HSE06@PBE run on Ge3Si3N8 in P-6, +1.6% biaxial strain in the (0001) plane finished: calculated band gap = 4.37 eV
HSE06@PBE run on KBiS2 in R-3m finished: calculated smallest valence-to-conduction band gap at the same k-point = 2.441 eV [experiment: KBiS2 (alloy, Fm-3m): band gap = 1.23 eV (diffuse reflectance)]
DFT (PBE) run on CoPdTe4 in P2/m, ε_biax = -2.4% in the (001) plane finished: calculated band gap = 0.00 eV
r²SCAN+D3(BJ) run on Hf2CO2 in I4/mmm finished: ρ = 8.681 g/cm^3, mean NN distance = 2.157 Å, a-axis lattice constant = 4.123 Å, lattice parameter c = 9.023 Å, average distance from the O site to its 4 nearest neighbors = 2.345 Å
PBE0@PBE run on bismuth sulfide, freestanding sheet finished: calculated band gap = 2.32 eV
PET-OMat-S (machine-learned potential) run on GeSi3 in R3m, ε_biax = -3% in the (0001) plane finished: strain energy E_s = 24.13 meV per atom, mean in-plane normal stress in the tension-positive convention = -6.306 GPa
SevenNet-0 (machine-learned potential) run on HfZrNb2O8 in P-4m2 finished: average volume per atom = 11.3 A^3/atom
DFT (PBE) run on BYNO in Fm-3m, ε_biax = +0.5% in the (111) plane (remark: without LO-TO splitting) finished: highest phonon wavenumber at q = 0 (without LO–TO splitting) = 769 1/cm [experiment: unstrained Ba2YNbO6 (Fm-3m): highest zone-centre phonon = 806 cm⁻¹ (powder, Raman)]
DFT (PBE) run on Pb2ZrRuO6 in I4/m finished: ρ = 8.648 g/cm^3, mean NN distance = 2.146 Å, a-axis lattice constant = 5.736 Å, lattice parameter c = 8.202 Å, average distance from the Pb site to its 12 nearest neighbors = 2.884 Å
DFT (PBE) run on Li2TaNbO6 in R3, R3-ordered, unlike-pair fraction 77% (remark: doubtful: it includes the strain energy of another functional's geometry) finished: heat of formation = -2.58 eV atom⁻¹
DFT (PBEsol) run on GaScN2 in P-3m1 finished: heat of formation = -1.12 eV atom⁻¹
PET-OMat-S+D3(BJ) (machine-learned potential) run on Ga5AlP4As2 in Cm finished: heat of formation = -0.39 eV atom⁻¹
revPBE run on rhombohedral bismuth ferrite in R3c (remark: not the ground state; doubtful) finished: heat of formation = -1.10 eV atom⁻¹
rVV10 run on W2SeTe3 in P3m1 finished: softest optical mode frequency at q = 0 (negative if unstable) = 20.84 1/cm
DFT (PBE) run on Ir2CoPdSi8 in R-3m finished: average volume per atom = 15.1 A^3/atom
DFT (PBE) run on W2MoSi6 in C222 finished: average volume per atom = 13.7 A^3/atom
DFT (PBEsol) run on TiSiC2 in P3m1, ε_biax = +1% in the (0001) plane finished: average volume per atom = 11.7 A^3/atom
PBE+D3(BJ) run on NbWMo2Se8 in Pmm2, +3% biaxial strain in (010), no Poisson relaxation (remark: doubtful) finished: near-Fermi-level density of states (DOS, window half-width ≈ 0.4 eV) = 0.270 states/eV per atom
r²SCAN+D3(BJ) run on Pt4SSe4Te3 in Cm finished: average volume per atom = 22.2 A^3/atom
GFN1-xTB (tight binding) run on wurtzite SiGe, under uniaxial strain of -0.75% in the [1-100] direction (remark: without LO-TO splitting) finished: highest phonon wavenumber at q = 0 (without LO–TO splitting) = 337 1/cm [experiment: Si0.5Ge0.5 (diamond-type random alloy, Fd-3m): highest zone-centre phonon = 490 cm⁻¹ (film, 300 K, Raman scattering)]
DFT (PBEsol) run on Sn2TiTaO6 in Pmm2 finished: near-Fermi-level density of states (DOS, window half-width ≈ 0.2 eV) = 0.347 states/eV per atom
DFT (PBEsol) run on Cd2Cl3Br in P-6m2 finished: softest optical mode frequency at q = 0 (negative if unstable) = -32.36 1/cm
DFT (PBEsol) run on scandium aluminate in R3c finished: reciprocal of the direction-averaged inverse hole effective mass = 1.070 m₀
DFT (r2SCAN) run on orthorhombic ZnSb in Pbca, -2% uniaxial strain along [100] finished: softest optical mode frequency at q = 0 (negative if unstable) = 42.11 1/cm